Calculated properties

formula	space group	method	result	experiment
rock-salt yttrium bismuthide	Fm-3m	GGA-PBEsol	lattice parameter along the a axis 6.236 angstrom; density 8.158 g/cm³; mean distance to the closest neighbouring atom 3.118 angstrom; minimum nearest-neighbour distance 3.118 angstrom	a = 6.261 Å
monoclinic S5 Se3 Sn4	Pm	PBE+D3(BJ)	lattice parameter along the a axis 5.888 angstrom; unit-cell parameter b 3.732 angstrom; lattice parameter c 12.89 angstrom; density 5.111 g/cm³; mean distance to the closest neighbouring atom 2.615 angstrom; lattice angle β of the conventional cell 90.34 degrees	-